* SnPbGe3Si3 (Pm, #6), +1% equibiaxial strain in (001): PBEsol density of states N(E) averaged over approximately E_F ± 0.2 eV 0.070 states/eV per atom, total energy per atom referenced to zero strain 1.927 meV/atom, mean in-plane stress (negative in compression) 1.245 GPa
* Ga2AlN2P (P3m1, #156): SCAN density of states N(E) averaged over approximately E_F ± 0.2 eV 0.059 states/eV per atom
* ScNb2Al (P4/mmm, #123): optB86b-vdW (remark: doubtful: the average over energy may be far from the value at the Fermi level itself, and can even change the other way) density of states N(E) averaged over approximately E_F ± 0.2 eV 0.760 states/eV per atom
* MgCdCu (P4/nmm, #129): rVV10 density of states N(E) averaged over approximately E_F ± 0.2 eV 0.260 states/eV per atom
* Ce2BiO2 (I4/mmm, #139): r²SCAN density of states N(E) averaged over approximately E_F ± 0.2 eV 1.171 states/eV per atom, spin polarization ratio near the Fermi energy 78.36 %, maximum site-projected spin moment 0.745 μB
* Pd5Sn (C2/m, #12), -1.5% equibiaxial strain in (010): r²SCAN density of states N(E) averaged over approximately E_F ± 0.2 eV 0.573 states/eV per atom, total energy per atom referenced to zero strain 3.758 meV/atom, mean in-plane stress (negative in compression) -2.812 GPa
* SrAgSn3 (I4mm, #107): HSE06 density of states N(E) averaged over approximately E_F ± 0.2 eV 0.265 states/eV per atom
* TaNb2Mo (Immm, #71): LDA (VWN) density of states N(E) averaged over approximately E_F ± 0.2 eV 0.945 states/eV per atom, Fermi velocity averaged over the Fermi surface 4.750 10⁵ m/s
* Ti3AgN (P6_3/mmc, #194): PBEsol density of states N(E) averaged over approximately E_F ± 0.2 eV 0.863 states/eV per atom, G_H 76.51 GPa, Young's modulus (Voigt–Reuss–Hill average) 195.8 GPa, C11 268.0 GPa, C12 95.52 GPa, C13 76.18 GPa
* Sc3P2Se (Immm, #71), lattice fixed to that of Sc3As2Se: PBEsol density of states N(E) averaged over approximately E_F ± 0.2 eV 0.313 states/eV per atom
* WSnS2Se2 (P-3m1, #164): vdW-DF3-opt1 density of states N(E) averaged over approximately E_F ± 0.2 eV 0.269 states/eV per atom
* TiNbV4 (F-43m): r²SCAN density of states N(E) averaged over approximately E_F ± 0.2 eV 1.938 states/eV per atom
* B3AlP2As2 (R3m, #160): HSE06 density of states N(E) averaged over approximately E_F ± 0.2 eV 0.061 states/eV per atom
* Sr3In2SnGe (Imm2, #44), lattice fixed to that of Sr3Al2SnGe: LDA density of states N(E) averaged over approximately E_F ± 0.2 eV 0.302 states/eV per atom
* Ti3Se4Te2 (P3m1, #156), lattice fixed to that of Hf3Se4Te2: r2SCAN+rVV10 (remark: doubtful: the average over energy may be far from the value at the Fermi level itself, and can even change the other way) density of states N(E) averaged over approximately E_F ± 0.2 eV 0.358 states/eV per atom
* MgLaPd2 (R-3m): LDA density of states N(E) averaged over approximately E_F ± 0.2 eV 0.469 states/eV per atom, Fermi velocity averaged over the Fermi surface 5.127 10⁵ m/s
* YAu4 (I4/mmm): HSE06 density of states N(E) averaged over approximately E_F ± 0.2 eV 0.352 states/eV per atom
* PbNbO3 (Pm-3m, #221), lattice fixed to that of BaNbO3: HSE06 density of states N(E) averaged over approximately E_F ± 0.2 eV 0.348 states/eV per atom
* Ti3Cu4 (I4/mmm, #139): r²SCAN density of states N(E) averaged over approximately E_F ± 0.2 eV 0.399 states/eV per atom, spin polarization ratio near the Fermi energy -5.53 %, maximum site-projected spin moment 0.388 μB; vs measured: ordered moment 0.17 μB (single crystal, for Ti, 5 K, single-crystal neutron diffraction)
* Ti3Mo3AgCu (R3, #146): r²SCAN density of states N(E) averaged over approximately E_F ± 0.2 eV 1.020 states/eV per atom
* Cu2Ga2S3Te (P3m1, #156): HLE17 density of states N(E) averaged over approximately E_F ± 0.2 eV 0.263 states/eV per atom
* HfRuNiZn (Pmmm, #47): HSE06 density of states N(E) averaged over approximately E_F ± 0.2 eV 0.186 states/eV per atom, Fermi velocity averaged over the Fermi surface 4.927 10⁵ m/s
* TiMo2TaSi4 (Pmm2, #25), under uniaxial strain of +1.5% in the [010] direction: PBEsol density of states N(E) averaged over approximately E_F ± 0.2 eV 0.452 states/eV per atom, total energy per atom referenced to zero strain 2.655 meV/atom, uniaxial stress (tension positive) 3.994 GPa
* Mn5Si (R32): r²SCAN density of states N(E) averaged over approximately E_F ± 0.2 eV 0.469 states/eV per atom, spin polarization ratio near the Fermi energy 1.42 %, maximum site-projected spin moment 3.585 μB
* Nb2CuCS2 (P3m1, #156), at 7.5 gigapascals: PBEsol density of states N(E) averaged over approximately E_F ± 0.2 eV 0.277 states/eV per atom
* Mn2RhIn (F-43m, #216): AM05 (remark: not the ground state) density of states N(E) averaged over approximately E_F ± 0.2 eV 1.017 states/eV per atom, Fermi velocity averaged over the Fermi surface 2.235 10⁵ m/s, spin polarization ratio near the Fermi energy -51.39 %, maximum site-projected spin moment 3.473 μB
* Ir2ZnAl (Fm-3m, #225): vdW-DF-cx density of states N(E) averaged over approximately E_F ± 0.2 eV 0.252 states/eV per atom, Fermi velocity averaged over the Fermi surface 9.555 10⁵ m/s
* BaLa2O2 (I4/mmm, #139), lattice fixed to that of BaY2O2: LAK density of states N(E) averaged over approximately E_F ± 0.2 eV 0.908 states/eV per atom
* Nb2Co (I4/mcm, #140), +3% biaxial strain parallel to (110), zero out-of-plane strain: HSE06 density of states N(E) averaged over approximately E_F ± 0.2 eV 0.667 states/eV per atom, total energy per atom referenced to zero strain 36.01 meV/atom, mean in-plane stress (negative in compression) 11.78 GPa
* Ti2MnRu (Fm-3m): r²SCAN (remark: doubtful) density of states N(E) averaged over approximately E_F ± 0.2 eV 0.643 states/eV per atom, Fermi velocity averaged over the Fermi surface 4.059 10⁵ m/s, spin polarization ratio near the Fermi energy -68.95 %, maximum site-projected spin moment 1.826 μB
* Mo5W4 (P-3m1, #164): HSE06 density of states N(E) averaged over approximately E_F ± 0.2 eV 0.399 states/eV per atom
* CoPdGe4 (R-3m, #166), -3% biaxial strain parallel to (0001), zero out-of-plane strain: vdW-DF-cx density of states N(E) averaged over approximately E_F ± 0.2 eV 0.342 states/eV per atom